First-principles data

We ran DFT-LDA on C14 Laves phase TiFe2 (P63/mmc) (-1.6% biaxial strain in the (0001) plane) and found that its total magnetic moment per atom is 0.22 μB per atom.

When a two-dimensional structure of HfVTe4 is calculated with GGA-PBE, the total magnetic moment per atom is 0.24 μB per atom.

We ran r²SCAN on triclinic Li3AgV2F12 (P1) and found that its total magnetic moment per atom is 0.11 μB per atom.

When orthorhombic Fe5Co3Ni2 (Cmmm) is calculated with revPBE, the total magnetic moment per atom is 2.05 μB per atom.

We ran GGA-PBEsol on hexagonal Ni6AuHg (P-6m2) (+2.25% biaxial strain in the (11-20) plane) and found that its total magnetic moment per atom is 0.31 μB per atom.

We ran rev-vdW-DF2 on VSnSSe3 (P3m1) and found that its total magnetic moment per atom is 0.18 μB per atom.

When orthorhombic ferrous selenide (Cmme) (-0.75% biaxial strain in the (001) plane) is calculated with rVV10, the total magnetic moment per atom is 0.00 μB per atom.

We ran GGA-PBE on orthorhombic TaTiCo6Al4 (Pmm2) (-1% biaxial strain in the (001) plane) and found that its total magnetic moment per atom is 0.25 μB per atom.

When rhombohedral Sr2GdIrO6 (R-3) is calculated with PBE+U, the total magnetic moment per atom is 0.50 μB per atom.

We ran GGA-PBEsol on RhCo (P-3m1) (+1% uniaxial strain along [11-20]) and found that its total magnetic moment per atom is 0.00 μB per atom.

When Na2VGeO5 (P4/nmm) is calculated with PBE+U, the total magnetic moment per atom is 0.11 μB per atom.

When ScFe2 (P63/mmc) is measured, the net moment is 0.773 μB/atom (at 4 K, from magnetisation isotherms, on a powder). We ran r²SCAN on C14 ScFe2 and found that its total magnetic moment per atom is 1.05 μB per atom.

When rhombohedral AgCrSeTe (R3m) (at 4 GPa) is calculated with DFT-LDA, the total magnetic moment per atom is 0.74 μB per atom.

When cubic Fe7Ru (Im-3m) is calculated with GGA-PBEsol, the total magnetic moment per atom is 2.06 μB per atom.

We ran GGA-PBE on monoclinic RuCoSi2 (P2_1) and found that its total magnetic moment per atom is 0.22 μB per atom.

When Cu2CdSnO4 (P-3m1) is calculated with PW91, the total magnetic moment per atom is 0.00 μB per atom.

When tetragonal PdNi9Al2 (P4/mmm) (-1% biaxial strain in the (001) plane) is calculated with WC (remark: doubtful), the total magnetic moment per atom is 0.23 μB per atom.

When monoclinic Co2Pd4Ge2Si (Pm) is calculated with GGA-PBEsol, the total magnetic moment per atom is 0.18 μB per atom.

When orthorhombic Mn2SnO5 (Cmcm) is calculated with r²SCAN, the total magnetic moment per atom is 0.00 μB per atom.

Experimentally, MnPt3 (Pm-3m) at ambient pressure has a saturation moment per atom of 1.01 μB. We ran GGA-PBEsol on Cu3Au-type MnPt3 (at 3 GPa) and found that its total magnetic moment per atom is 1.04 μB per atom.

When CuAgCr2Ti2S8 (Imm2) is calculated with DFT-LDA, the total magnetic moment per atom is 0.43 μB per atom.

When hexagonal ZrReS2Te2 (P-6m2) is calculated with r²SCAN+D3(BJ), the total magnetic moment per atom is 0.06 μB per atom.

We ran PBE+U on monoclinic AgAuCoO2 (C2/c) and found that its total magnetic moment per atom is 0.00 μB per atom.

When hexagonal V2STe2 (P-6m2) (+5.4% shear strain between [1-100] and [11-20]) is calculated with r²SCAN+rVV10, the total magnetic moment per atom is 0.64 μB per atom.